First-principles data

YNbO$_{4}$ (I4$_{1}$/a), in the YVO$_{4}$ lattice by hybrid DFT (HSE06) → theoretical smallest direct gap 5.804 eV [experiment: unstrained YNbO4 (monoclinic fergusonite, C2/c): band gap 4.55 eV (powder, UV-vis diffuse reflectance)]
PbO, 2D sheet by MACE-MPA-0 (machine-learned potential) (remark: without LO-TO splitting) → top optical phonon 414 cm⁻¹
Mn3B2O6 (Pnnm) by PBE+U → net moment 0.00 μB per atom
InAlN2 (P3m1), -1% biaxial strain in the (0001) plane by DFT (PBE) → lattice constant a 3.303 Å, lattice constant c 5.537 Å, density 5.389 g/cm³, mean distance to the nearest neighbour 1.962 Å, shortest distance from N to its first shell of neighbours 1.876 Å, longest distance from N to its first shell of neighbours 2.201 Å
andalusite (Al$_{2}$SiO$_{5}$), ε_[001] = +1.5%, uniaxial by HSE06@PBE → theoretical band gap 6.70 eV [experiment: unstrained Al2SiO5 (andalusite, Pnnm): band gap 9.2 eV (300 K, normal-incidence specular reflectance)]
CoRuAl (F-43m) by DFT (r2SCAN) (remark: doubtful) → mean Fermi velocity 4.026 10⁵ m/s
Ca$_{3}$WO$_{6}$ (R$\bar{3}$) by DFT (PBEsol) → volume 13.7 Å³ per atom [experiment: Ca3WO6 (P21/c): volume 12.91 Å³/atom (diffraction)]
Ga$_{3}$PAs$_{2}$ (Cm), ordered Imm2 structure by DFT (r2SCAN) → lattice constant a 6.850 Å, lattice constant b 11.86 Å, lattice constant c 6.850 Å, density 4.936 g/cm³, mean distance to the nearest neighbour 2.393 Å
Rb2Mn3ZrF12 (R-3m) by PBE+U → volume 19.0 Å³ per atom
Sc2AlN3 (Immm), -0.5% biaxial strain in the (001) plane by MS2 → volume 10.4 Å³ per atom
CrZrCN (P4/mmm) by DFT (PBEsol) (remark: without LO-TO splitting) → top optical phonon 660 cm⁻¹
Ta$_{2}$O$_{5}$ (I4/mmm) by DFT (PBEsol) (remark: doubtful: it includes the strain energy of another functional's geometry) → energy of formation -2.69 eV per atom [experiment: Ta2O5 (phase not stated): formation enthalpy -489 kcal/mol (298 K)]
Ta$_{2}$Nb$_{2}$As$_{4}$SbP$_{3}$ (Cm), (010) biaxial strain, ε = -1% by DFT (PBEsol) → lattice constant a 9.175 Å, lattice constant b 3.371 Å, lattice constant c 13.52 Å, density 8.509 g/cm³, mean distance to the nearest neighbour 2.552 Å, shortest distance from Sb to its first shell of neighbours 2.495 Å
C$_{2}$Si$_{3}$ (Imm2) by LAK (remark: doubtful: it includes the strain energy of another functional's geometry) → energy of formation 0.41 eV per atom
Mo3ReS8 (No. 25), -2% biaxial strain in the (010) plane by PBE+D3(BJ) → longest distance from S to its first shell of neighbours 2.425 Å, strain normal to the (010) plane 0.886 %
GeSi$_{3}$ (Cm) by DFT (PBEsol) → lattice constant a 20.16 Å, lattice constant b 3.880 Å, lattice constant c 6.719 Å, density 3.154 g/cm³, mean distance to the nearest neighbour 2.365 Å, β of the conventional cell 109.5 °